GFN1-xTB (tight binding) predicts that Ga$_{3}$PAs$_{2}$ [P3m1, no. 156] (+1.5% equibiaxial strain in (0001)) (remark: without LO-TO splitting) has a highest Γ-point phonon frequency of 311 cm-1.
GFN1-xTB (tight binding) predicts that Sn$_{5}$Ge$_{4}$C [R3m, no. 160] (remark: without LO-TO splitting) has a highest Γ-point phonon frequency of 512 cm-1.
PET-OMat-S (machine-learned potential) gives PbHf$_{3}$Se$_{8}$ [Cmmm, no. 65] (remark: without LO-TO splitting) a highest Γ-point phonon frequency of 227 cm-1.
LDA gives InBi [Fm-3m] (remark: without LO-TO splitting) a highest Γ-point phonon frequency of 101 cm-1.
MACE-MPA-0 (machine-learned potential) gives WPdGe [P-62m] (remark: without LO-TO splitting) a highest Γ-point phonon frequency of 262 cm-1.
SevenNet-l3i5 (machine-learned potential) gives ordered SnZr$_{0.5}$Ti$_{0.5}$O$_{3}$ [Pmm2, no. 25] (remark: without LO-TO splitting) a highest Γ-point phonon frequency of 783 cm-1.
MACE-MPA-0 (machine-learned potential) gives InAuNiSn [P3m1, no. 156] (remark: without LO-TO splitting) a highest Γ-point phonon frequency of 196 cm-1.
As measured, CdTe (F-43m) has a highest zone-centre phonon of 141 cm⁻¹ (Raman scattering). PBE gives zinc-blende cadmium telluride (remark: without LO-TO splitting) a highest Γ-point phonon frequency of 130 cm-1.